Computed values

Task: estimate the HSE06 result for AsAu4Ca4P3 in No. 44 (remark: doubtful: it includes the strain energy of another functional's geometry).
Answer: alloy formation enthalpy from the P63mc parent compounds CaAuAs and CaAuP 2.632 meV/atom

Q: What does r²SCAN give for Ca2Cu2PAs in P-6m2 (-1.6% uniaxial strain along [1-100])?
A: The DOS within ~0.2 eV of E_F is 0.127 states/eV per atom, the ΔE vs. the undeformed cell is 2.625 meV/atom and the uniaxial tensile stress (negative in compression) is -2.719 GPa.

Task: estimate the HSE06 result for S3Se2TeZn6 in No. 1.
Answer: calculated VBM–CBM gap 2.56 eV

Q: What does r²SCAN give for Au2Si5Sr2Zn in No. 38 (-1% strain applied along the [100] axis)?
A: The lattice constant a is 6.212 Å, the b is 6.207 Å, the lattice constant c is 10.19 Å, the ρ_calc is 6.550 g cm⁻³, the average nearest-neighbor distance ⟨d_NN⟩ is 2.676 Å and the shortest Zn–neighbor distance in the first coordination shell is 2.585 Å.

Q: What does r²SCAN give for LiNi in No. 166?
A: The ρ_calc is 4.351 g cm⁻³, the average nearest-neighbor distance ⟨d_NN⟩ is 2.471 Å, the lattice constant a is 4.643 Å, the lattice constant c is 12.08 Å and the average distance from the Li site to its first coordination shell is 2.750 Å.

Q: What does PBEsol give for BaO6SbScSr in No. 216 (remark: doubtful: the cell and its end members may not have kept one structure)?
A: The alloy formation enthalpy from the Fm-3m parent compounds Ba2ScSbO6 and Sr2ScSbO6 is 3.988 meV/atom.

Task: estimate the PBEsol result for B6P in No. 166 (under an applied pressure of 10 GPa).
Answer: lattice constant a 5.889 Å, lattice constant c 11.57 Å, ρ_calc 2.746 g cm⁻³, average nearest-neighbor distance ⟨d_NN⟩ 1.733 Å, shortest P–neighbor distance in the first coordination shell 1.879 Å and longest P–neighbour distance in the first coordination sphere 1.879 Å
In experiments on B6P (R-3m) at ambient pressure, the density is 2.6 g/cm³ (crystal or theoretical maximum density). In experiments on B6P (boron carbide type, R-3m) at ambient pressure, a = 5.984, c = 11.85 Å (300 K, X-ray diffraction).

Task: estimate the PBEsol result for Mg5O6Zn in No. 115.
Answer: calculated E_g^dir 2.391 eV

Task: estimate the HSE06 result for SnSiO4 in Cmmm (+3% biaxial strain in the (010) plane).
Answer: calculated E_g^dir 3.303 eV

Q: What does r²SCAN give for BaPb2SnTe4 in No. 10?
A: The frequency of the lowest Γ-point optical mode (negative values denote imaginary frequencies) is -56.90 cm⁻¹.

Q: What does PET-OMat-S (machine-learned potential) give for La2Sb2Si3Sn in No. 69?
A: The E_form is -0.31 eV per atom.

Task: estimate the HSE06 result for AlBaRhZr in No. 216.
Answer: E_form 0.01 eV per atom

Q: What does r²SCAN give for CuIn2BiSe2 in I-4m2?
A: The frequency of the lowest Γ-point optical mode (negative values denote imaginary frequencies) is 22.78 cm⁻¹.

Q: What does r2SCAN+D3(BJ) give for Be2SSe3Zn2 in No. 8?
A: The calculated E_g^dir is 3.152 eV.

Q: What does r²SCAN give for Br6PbRbTl in No. 149?
A: The average volume per atom is 40.5 Å³ per atom.

Task: estimate the PBEsol0 result for AgBO2 in No. 15.
Answer: calculated E_g^dir 3.937 eV

Task: estimate the EAM (force field) result for NiPd2Ta in No. 123 (-2.4% equibiaxial strain in (001)) (remark: doubtful: it relaxed to a cell whose proportions differ from the given one's by over 8%).
Answer: average volume per atom 14.4 Å³ per atom

Q: What does r²SCAN give for CaGa4O7 in No. 15?
A: The average distance d_avg from Ga to the 4 nearest atoms is 1.845 Å.

Task: estimate the SevenNet-l3i5 (machine-learned potential) result for OS2Sr3 in No. 164.
Answer: average volume per atom 24.1 Å³ per atom

Q: What does SCAN give for FH4Na5 in No. 166 (remark: doubtful: it includes the strain energy of another functional's geometry)?
A: The E_form is -0.83 eV per atom.

Task: estimate the PBEsol result for TaWMo2N4 in Pmm2.
Answer: average volume per atom 10.1 Å³ per atom

Task: estimate the r2SCAN+rVV10 result for RhW in No. 123.
Answer: DOS within ~0.2 eV of E_F 0.437 states/eV per atom, Fermi velocity averaged over the Fermi surface 8.002 10⁵ m/s, unscreened plasma energy averaged over polarisation directions 7.290 eV, ab-plane unscreened plasma frequency 7.500 eV, unscreened plasma frequency along c 6.851 eV and directionally averaged resistivity–mean free path product 7.788 10⁻¹⁶ Ω m²

Q: What does r²SCAN give for AsBr3Zn3 in No. 6?
A: The static dielectric constant is 8.6.

Task: estimate the r²SCAN result for B2C2Ca in No. 140.
Answer: lattice constant a 5.346 Å, lattice constant c 7.391 Å, ρ_calc 2.696 g cm⁻³ and average nearest-neighbor distance ⟨d_NN⟩ 1.767 Å
In the lab, B2C2Ca (I4/mcm) shows a = 5.373, c = 7.415 Å (X-ray powder diffraction).